Simulation summary

At the DFT (r2SCAN) level, the dilute limit of Cd doping in Sn$_{2}$Co$_{21}$B$_{6}$ (space group Fm$\bar{3}$m, No. 225) shows a Cd solution energy E$_{sol}$ of 1.00 eV, an enthalpy of solution of Cd at saturation of 1.00 eV and a relaxation volume of the Cd solute of 7.2 Å³.

According to RPBE, the (01$\bar{1}$1) surface of Ga$_{3}$CoLu$_{2}$ (space group P$\bar{3}$m1, No. 164) has a RPBE E$_{ads}$(CO$_{2}$, molecular) of -1.64 eV.

At the DFT (r2SCAN) level, the (001) surface of Li$_{2}$W$_{2}$O$_{7}$ (lithium ditungstate) (space group P$\bar{1}$, No. 2) shows a r2SCAN molecular adsorption energy of H$_{2}$ of -0.11 eV.

At the DFT (r2SCAN) level, the (21$\bar{3}$0) surface of Sn$_{3}$Hf$_{5}$ (space group P6$_{3}$/mcm, No. 193) shows an E$_{surf}$ of 1.65 J/m².

According to DFT (PBEsol), TlPdDy (space group P$\bar{6}$2m, No. 189) (compare: elements) (remark: 4f levels left out) has a V$_{0}$ (PBEsol) of 21.38 Å³/atom and a PBEsol formation energy of -0.707 eV per atom. In experiments on it, the volume is 21.39 Å³/atom (diffraction).

At the hybrid DFT (HSE06) level, GaY$_{3}$O$_{6}$ (space group Ia$\bar{3}$, No. 206) shows a theoretical band-gap energy of 3.48 eV. Experimentally, GaY3O6 (Cmc21) has a band gap of 5.49 eV (powder, UV-visible absorption).

At the r²SCAN+rVV10 level, Ni$_{7}$MgC$_{32}$O$_{32}$ (space group R3, No. 146) (non-spin-polarized) shows a mean atomic volume of 15.8 Å³/atom.

At the r²SCAN+rVV10 level, Cd$_{3}$Mg$_{2}$S$_{5}$ (space group I$\bar{4}$m2, No. 119) shows an E$_{f}$ of -1.13 eV per atom.

At the DFT (r2SCAN) level, CsCl-type AgLa (space group Pm$\bar{3}$m, No. 221) shows a mass per unit volume of 7.37 g/cc, a formation energy with respect to competing phases of 8 meV atom⁻¹, a cohesive energy E$_{c}$ of 3.66 eV per atom and a density of states at the Fermi level of 0.75 per eV per atom.

According to r²SCAN+rVV10, the (110) surface of Zn$_{4}$Ca$_{8}$Ge$_{5}$Si$_{3}$O$_{28}$ (space group P1, No. 1) (remark: from the mean of two faces 0.4 eV apart) has an E$_{vac}$ − E$_{CBM}$ (semilocal DFT) of 2.94 eV and a semilocal ionization energy of 6.99 eV.

According to RPBE, the (010) surface of Ti$_{3}$CO$_{2}$ (space group Fddd, No. 70) has a RPBE E$_{ads}$(N$_{2}$, molecular) of -0.41 eV.

According to DFT (r2SCAN), LaPtInH2 (space group P63/mmc) has a K$_{0}$ of 89 GPa.

According to DFT (r2SCAN), the (10$\bar{1}$1) surface of Bi$_{2}$AuNi (space group P$\bar{3}$m1, No. 164) (non-spin-polarized) has an E$_{vac}$ − E$_{F}$ of 4.36 eV.

According to DFT (r2SCAN), SnCdAu$_{2}$ (space group Pm, No. 6) has a K$_{0}$ of 76 GPa.

According to RPBE, the (121) surface of Ag4Sn (space group I4/m) has a H adsorption energy (RPBE) of 0.29 eV.

At the r²SCAN+rVV10 level, CoScC$_{2}$ (space group P4/nmm, No. 129) shows an elongation of the equilibrium crystal shape of 1, a flatness of the Wulff polyhedron of 1.012, a weighted surface energy of the Wulff shape of 1.97 J/m² and a nanoparticle formation energy (size 5 nm) of -0.207 eV per atom.

At the r²SCAN, quasi-harmonic to first order level, orthorhombic gadolinium scandate shows an average linear CTE at 300 K (r2SCAN) of 7.6 ppm/°C, an average linear thermal expansion coefficient from 300 to 1000 K calculated with r2SCAN of 8.9 ppm/°C, an average Grüneisen parameter at 300 K (r2SCAN) of 1.49 and a r2SCAN thermal pressure coefficient at 300 K of 3.92 MPa/K. Experiment gives it a linear thermal expansion coefficient of 10.9 10⁻⁶/K (orthorhombic perovskite, single crystal).

At the hybrid DFT (HSE06) level, Sb$_{2}$TeS$_{5}$ (space group Pmmn, No. 59) shows a theoretical band-gap energy of 0.81 eV.

At the hybrid DFT (HSE06) level, Ta$_{8}$OsGa$_{7}$F$_{48}$ (space group P1, No. 1) shows a theoretical minimum vertical gap between the valence and conduction bands of 2.85 eV.

According to hybrid DFT (HSE06), CdAl10O16 (space group R3m) has a theoretical E$_{g}$ (with SOC) of 5.62 eV.

At the r²SCAN+rVV10 level, PdIn16Nb15O48 (space group P1) shows a net magnetic moment μ of 0.00 μ_B/atom.

According to DFT (r2SCAN), the (001) surface of MgCa$_{2}$AsN (space group P2$_{1}$/m, No. 11) has an E$_{surf}$ of 0.73 J/m².

According to r²SCAN+U, LaMn3V4O12 (space group Im-3) has a mean atomic volume of 10.5 Å³/atom.

At the DFT (r2SCAN) level, La$_{4}$SbTe$_{7}$ (space group P$\bar{4}$m2, No. 115) shows a mass per unit volume of 6.76 g/cc, a formation energy with respect to competing phases of 12 meV atom⁻¹, a cohesive energy E$_{c}$ of 4.44 eV per atom and a density of states at the Fermi level of 0.18 per eV per atom.